Sc-Mg-Rh compound Sc2MgRh3 (P4/mmm)
functional: r2SCAN
ρ (I ∥ a) at 300 K: 5.7 micro-ohm cm
resistivity ρc at T = 300 K: 4.0 micro-ohm cm

Fe-Al compound Fe4Al3 (I4/mmm)
functional: PBEsol
ρ (I ∥ a) at 300 K: 40 micro-ohm cm
resistivity ρc at T = 300 K: 170 micro-ohm cm

Nb-Rh-Ga compound NbRh3Ga2 (P4/mmm)
functional: r2SCAN
ρ (I ∥ a) at 300 K: 11 micro-ohm cm
resistivity ρc at T = 300 K: 9.9 micro-ohm cm

α-Ti (P63/mmc)
functional: r2SCAN
ρ (I ∥ a) at 300 K: 48 micro-ohm cm
resistivity ρc at T = 300 K: 46 micro-ohm cm
observed: resistivity 45.35 μΩ cm (α, hexagonal close-packed, single crystal, in the basal plane, 298 K), resistivity 48 μΩ cm (single crystal, along c, 273 K)